| Compound | Space group | Case | measured | Method | Theoretical band gap [eV] |
|---|---|---|---|---|---|
| H2AlI5 | P1 | - | - | HSE06+D3 | 4.58 |
| Ti2HfSiC4 | P3m1 | - | - | PBEsol+DMFT | 0.77 |
| In2HgCu2SeS4 | Cm | - | - | DFT-PBEsol | 0.00 |
| ordered In0.5Ga0.5BN2 | I-42m | ε_biax = -0.8% in the (110) plane | - | DFT-HSE06 | 3.34 |
| InGa3PAs3 | R3m | +3% uniaxial strain along [1-100] | - | GAM | 0.00 |
| InAg2CaS4 | I-42m | - | - | vdW-DF-cx | 0.00 |
| WNbTa2Se6 | R3 | - | - | DFT (LDA) | 0.00 |
| ordered In0.25Al0.75P0.75Sb0.25 | Amm2 | - | - | M05-2X | 2.54 |
| GaAlB2Sb4 | Amm2 | - | - | HISS+SOC | 0.53 |
| CdBeGe2As4 | I-4 | - | - | DFT-HSE06 | 1.02 |
| TiWCu | P4/nmm | - | - | HISS+SOC | 0.00 |
| V3TaSi2C2 | P3m1 | fixed TaV3Ga2C2 cell | - | WC | 0.00 |
| K2CaIBr3 | Cm | +2% uniaxial strain along [010] | - | DFT-PBEsol | 3.58 |
| CsBeAs | P-6m2 | - | - | r2SCAN+rVV10 | 0.99 |
| B20 PtAl | P213 | +1.6% biaxial strain in the (111) plane | unstrained PtAl (P213): band gap = 0 eV (a metal, no gap) | WC | 0.00 |
| AuRb2Cl | R-3m | - | - | DFT-PBEsol | 2.66 |
| AgPd5 | P4/mmm | - | - | DFT-PBEsol | 0.00 |
| Cu3Au-type Ir3V | - | P = 9 GPa | - | HSE12+SOC | 0.00 |
| Ni2PtFe | F222 | - | - | HISS | 0.00 |
| Pd3Sr2O5 | Cmmm | - | - | BEEF-vdW | 0.00 |
| PtCaSiGe2 | I4mm | ε_biax = -1.2% in the (110) plane | - | DFT-HSE06 | 0.00 |
| PdSe2Br6 | P-1 | - | - | evGW@r2SCAN | 2.98 |
| Ga5P4Sb | Cm | - | - | GW (G0W0 from r2SCAN) | 1.61 |
| Ti2HfGeC4 | P3m1 | fixed HfTi2SiC4 cell | - | DFT-r2SCAN | 0.99 |
| chalcopyrite-type SnZnSb2 | - | - | band gap = 0.4 eV | mBJ | 0.43 |
| PtZrHfS6 | Cm | fixed HfZrPtSe6 cell | - | optB88-vdW | 1.16 |
| Sc2YC2 | P-3m1 | - | - | DFT (LDA) | 0.00 |
| Ba2CN2Br2 | C2/m | -0.5% biaxial strain in the (001) plane | - | DD-RSH-CAM+SOC | 6.42 |
| CrSi2 | Fddd | +3% biaxial strain in the (001) plane, other dimensions held | unstrained CrSi2 (P6222): band gap = 0.35 eV | DFT-HSE06 | 0.64 |
| Rb2SeBr4 | I4/mmm | ε_biax = +2% in the (110) plane | - | evGW0@r2SCAN | 4.50 |
| ZrZn5 | P2/m | - | - | DFT (LDA) | 0.00 |
| TlPtTa | F-43m | - | - | DFT-HSE06 | 1.34 |